Formula, Space group, System, Functional, Remark, ω_max(Γ) [cm-1], measured
PtS, "P42/m, No. 84", "(001) biaxial strain, ε = -1.5%", GFN1-xTB (tight binding), without LO-TO splitting, 378, -
CdZnSn2O6, "R3, No. 146", -, HISS, without LO-TO splitting, 676, -
Ga2SeTe2, Imm2, at 4 GPa, DFT (PBEsol), without LO-TO splitting, 272, -
LuMoO4Br, P-1, -, PET-MAD-S 1.6 (machine-learned potential), without LO-TO splitting, 918, -
Bi4As2Se3, "P-3m1, No. 164", uniaxial [1-100] strain of -2%, HSE06+D3, without LO-TO splitting, 188, -
Rb2SnH6, P-3m1, on the lattice of K2SnH6, HSE06 hybrid DFT, without LO-TO splitting, 1653, -
TiCuAl, Imma, -, MACE-MPA-0 (machine-learned potential), without LO-TO splitting, 425, -
BaSrAg2P2, P-3m1, -, DFT (PBEsol), without LO-TO splitting, 241, -
NbMoGe4, "C2/m, No. 12", -, DFT (PBEsol), without LO-TO splitting, 253, -
MgScSi2, "P4/mmm, No. 123", keeping the MgScGe2 lattice, AM05, without LO-TO splitting, 290, -
HfTaN, "P3m1, No. 156", keeping the HfZrN lattice, DFT (PBEsol), without LO-TO splitting, 461, -
powellite (CaMoO4), -, uniaxial [110] strain of -1.5%, PET-OMAD-S (machine-learned potential), without LO-TO splitting, 866, "unstrained CaMoO4 (scheelite, I41/a): highest zone-centre phonon 880 cm⁻¹ (powder, Raman)"
LaInS2, "R-3m, No. 166", -, r2SCAN meta-GGA, without LO-TO splitting, 238, -
InGa2AlP4, "C2/m, No. 12", -, MACE-MPA-0 (machine-learned potential), without LO-TO splitting, 277, -
PdCo8, I4/mmm, -, SevenNet-0 (machine-learned potential), without LO-TO splitting, 264, -
MgLaCuP2, "P3m1, No. 156", -, DFT (PBEsol), without LO-TO splitting, 376, -
hexagonal CdTe, -, "(11-20) in-plane biaxial strain of +3%, no out-of-plane cell relaxation", PBEsol+D3(BJ), without LO-TO splitting, 143, unstrained CdTe (F-43m): highest zone-centre phonon 141 cm⁻¹ (Raman scattering)
NaIrTe2, "P-3m1, No. 164", -, DFT (PBEsol), without LO-TO splitting, 186, -
Ag2Al2Se3Te, "C2, No. 5", "(001) in-plane biaxial strain of -3%, no out-of-plane cell relaxation", r2SCAN meta-GGA, without LO-TO splitting, 382, -
ordered Sn0.125Ge0.75Si0.125, "P3m1, No. 156", at a pressure of 0.5 GPa, r2SCAN meta-GGA, without LO-TO splitting, 370, -
hexagonal diamond Si, -, "(0001) biaxial strain, ε = -0.75%", DFT-LDA, without LO-TO splitting, 515, "unstrained Si (4-layer polytype, P63/mmc): highest zone-centre phonon 516 cm⁻¹ (powder, Raman at room temperature)"
RuFeO3, "Amm2, No. 38", -, DFT (PBEsol), not the ground state; without LO-TO splitting, 689, -
ZrMoN, "P4/nmm, No. 129", -, r2SCAN meta-GGA, without LO-TO splitting, 558, -
Sr2In2PAs, "P-6m2, No. 187", keeping the Sr2Au2PAs lattice, r2SCAN meta-GGA, without LO-TO splitting, 274, -